Calculated properties

formula; symmetry; system; method; remark; result; observed
HfTa2Fe; P4/mmm; -; LDA; -; magnetization M 0.10 μB per atom; -
Be3ZnSe4; R3m; on the lattice of Be3ZnS4; PBEsol; -; "mean nearest-neighbour distance 2.124 Å; average distance from the Se site to its 4 nearest neighbors 2.159 Å"; -
AsS; P6_3/mmc; -; r2SCAN+rVV10; -; "density of states N(E) averaged over approximately E_F ± 0.2 eV 0.433 states/eV per atom; ⟨v_F⟩ 9.434 10⁵ m/s"; -
ScHO2; Cmc21; -; HSE06; -; computed minimum direct band gap 6.228 eV; -
Ca2AlTaO6; P4/mmm; -; MACE-MPA-0 (machine-learned potential); -; incompressibility 180 GPa; -
sodalite-type MgO; -; -; PBE; -; volume per atom 14.8 Å3/atom; MgO (Fm-3m): volume 9.28 Å³/atom (77 K, diffraction)
Mo; Im-3m; +1.5% biaxial strain in the (001) plane; PET-OMat-S (machine-learned potential); -; "ΔE vs. the undeformed cell 10.29 meV/atom; average in-plane stress (σ_xx + σ_yy)/2 (tensile > 0) 6.803 GPa"; -
KMnH3; Pm-3m; spins ferromagnetic; LDA; doubtful; "density of states N(E) averaged over approximately E_F ± 0.4 eV 0.504 states/eV per atom; electron spin polarization in an energy window around E_F -68.03 %"; -
ordered GaSe0.75S0.25; P-6m2; -; PBE+D3(BJ); doubtful; "crystallographic density D_x 4.814 g cm⁻³; lattice constant c 31.41 Å"; -
NaCl-type NaBr; -; -; r2SCAN; -; energy relative to the CsCl-type phase -163.6 meV/atom; -
InGa4AlAs6; R3; -; r2SCAN+D4; -; computed minimum direct band gap 0.867 eV; -
YAgSTe; Pmm2; -; PBEsol; -; incompressibility 50 GPa; -
SrCu2Ge2; I4/mmm; -; PBEsol; -; volume per atom 18.0 Å3/atom; -
PtAu; P-6m2; -; PBEsol; -; lowest zone-centre optic mode frequency (negative when imaginary) 38.67 cm^-1; -
ordered Ga0.5Sc0.5N; Cm; on the lattice of GaAlN2; r2SCAN; -; electron effective mass m* 0.78 m_0; -
TaMoC2; P4/mmm; +2% uniaxial strain along [110], other dimensions held; AM05; -; "density of states N(E) averaged over approximately E_F ± 0.2 eV 0.454 states/eV per atom; ΔE vs. the undeformed cell 9.479 meV/atom; stress along the uniaxial loading direction (positive for tension) 13.87 GPa"; -
Zr3TaAl2C2; P3m1; +0.75% uniaxial strain along [0001]; LAK; -; density of states N(E) averaged over approximately E_F ± 0.2 eV 0.334 states/eV per atom; -
HfMn6Sn6; P6/mmm; +0.75% uniaxial strain along [0001]; PET-OMat-S (machine-learned potential); -; volume per atom 17.6 Å3/atom; -
ScInAlN3; P3m1; -4.5% uniaxial strain along [1-100]; LDA; -; strain averaged over the two transverse directions 1.175 %; -
CdZn3S2Se2; Cmm2; -; PBEsol+D3; -; direction-averaged hole mass m_h (harmonic mean) 0.300 m_0; -
BaSrTi2O6; Fm-3m; +1.5% biaxial strain in the (110) plane; PBE; -; "crystallographic density D_x 5.335 g cm⁻³; mean nearest-neighbour distance 2.165 Å; distance from strontium to the closest atom in its first coordination shell 2.797 Å; distance from Sr to its farthest first-shell neighbor 2.863 Å; strain component in the direction normal to (110) -0.849 %"; -
rock-salt CsF; Fm-3m; -; PBEsol; -; computed E_g 5.37 eV; band gap 9.8 eV (single crystal, direct)
BaSnHfTiO6; F-43m; -; PBE; -; computed E_g 2.31 eV; -
ordered W0.5Mo0.5S2; -; freestanding sheet, +1.5% biaxial strain in its plane; HSEsol; -; computed E_g 2.15 eV; -